DFT results

With DFT-LDA, we obtain for W2SeTe3 (space group Pm) (+2.25% biaxial strain in the (001) plane) a DOS near EF (about ±0.2 eV) of 0.247 states/eV per atom.
Calculations on LiLuCl4 (space group I41/a) with HSE06 hybrid DFT (remark: doubtful: it includes the strain energy of another functional's geometry) yield a formation energy from the elements of -2.19 eV per atom.
Calculations on chalcopyrite magnesium silicon arsenide (space group I-42d) (-3% biaxial strain in the (100) plane) with r2SCAN0 yield a calculated E_gap of 2.45 eV. Measurements on unstrained MgSiAs2 (I-42d) find a band gap of 1.83 eV.
Calculations on Ba2SrRuS6 (space group I4/m) (at 1.5 GPa) with DFT (PBEsol) (remark: doubtful: the average over energy may be far from the value at the Fermi level itself, and can even change the other way) yield a DOS near EF (about ±0.2 eV) of 0.573 states/eV per atom.
Calculations on Hf3GeO8 (space group I-42m) with HISS+SOC yield a calculated direct gap Eg,dir of 7.492 eV, a Hill-averaged shear modulus GH of 55.67 GPa, a Hill Young's modulus EH of 155.2 GPa, a second-order elastic constant C11 of 414.0 GPa, a second-order elastic constant C12 of 242.7 GPa and a second-order elastic constant C13 of 129.6 GPa.
With r2SCAN+D3(BJ), we obtain for ZrTiSe4 (space group P2/m) a lattice constant a of 6.089 Å, a b of 3.669 Å, a unit cell dimension c of 6.359 Å, a crystallographic density Dx of 5.317 g cm⁻³, an average nearest-neighbour interatomic distance of 2.589 Å and a lattice angle β of the conventional cell of 90.05 deg.
With DFT (PBEsol), we obtain for Mg6TiSe8 (space group Fm-3m) (remark: without LO-TO splitting) a highest phonon wavenumber at q = 0 (without LO–TO splitting) of 319 cm-1.
With DFT (PBEsol), we obtain for Ti3SbTe6 (space group R-3) a minimum optical phonon frequency ω_min at the Γ point (imaginary modes negative) of 43.87 cm-1.
Calculations on CuAgMgSiSe2Te2 (space group C2) with DFT (PBEsol) yield an electron band mass of 0.10 m0.
Calculations on Ag2ZnBr4 (space group Aem2) with PET-MAD-S 1.6 (machine-learned potential) yield a minimum optical phonon frequency ω_min at the Γ point (imaginary modes negative) of 10.44 cm-1.
Calculations on BaCa2Zn2CdSn (space group R3m) with PET-OMAD-S (machine-learned potential) yield a Hill-averaged shear modulus GH of 17.18 GPa, a Hill Young's modulus EH of 43.45 GPa, a second-order elastic constant C11 of 67.27 GPa, a second-order elastic constant C12 of 21.66 GPa, a second-order elastic constant C13 of 20.83 GPa and a second-order elastic constant C33 of 32.89 GPa.
Calculations on Si9C7 (space group P3m1) with rev-vdW-DF2 yield a formation energy from the elements of 0.47 eV per atom.